{"formula": "HfTiNbN3", "sg": "I4mm", "case": "-0.5% uniaxial strain along [110]", "xc": "DFT (PBEsol)", "average transverse strain [%]": 0.091}
{"formula": "Zn3SSe2", "sg": "Cmc2_1, no. 36", "case": "-4.5% equibiaxial strain in (100)", "xc": "Stillinger-Weber (force field)", "cell volume per atom [Å³ per atom]": 20.9}
{"formula": "ordered In0.5Ga0.25Al0.25As", "sg": "R3m, no. 160", "xc": "MACE-MPA-0 (machine-learned potential)", "cell volume per atom [Å³ per atom]": 26.5}
{"formula": "Ta5HfC3Si3", "sg": "Cm", "case": "-3% biaxial strain in the (001) plane", "xc": "PET-MAD-S 1.6 (machine-learned potential)", "cell volume per atom [Å³ per atom]": 13.6}
{"formula": "rock-salt ScS", "sg": "Fm-3m", "case": "+2% biaxial strain in the (001) plane, other dimensions held", "xc": "SCAN", "D(E) averaged from about 0.2 eV below to about 0.2 eV above EF [states/eV per atom]": 0.544, "average Fermi velocity [10⁵ m/s]": 7.109, "strain energy [meV/atom]": 8.090, "average in-plane stress (σxx + σyy)/2 (tensile > 0) [GPa]": 5.029}
{"formula": "ScInN2", "sg": "P3m1", "xc": "RPBE", "cell volume per atom [Å³ per atom]": 15.6}
{"formula": "L12 PtNi3", "sg": "Pm-3m", "case": "at 6 GPa", "xc": "DFT (PBEsol)", "remark": "doubtful", "average Fermi velocity [10⁵ m/s]": 2.284}
{"formula": "RbO4Cl", "sg": "F-43m, no. 216", "xc": "rev-vdW-DF2", "cell volume per atom [Å³ per atom]": 18.6, "experimental value": "volume 18.65 Å³/atom (diffraction)"}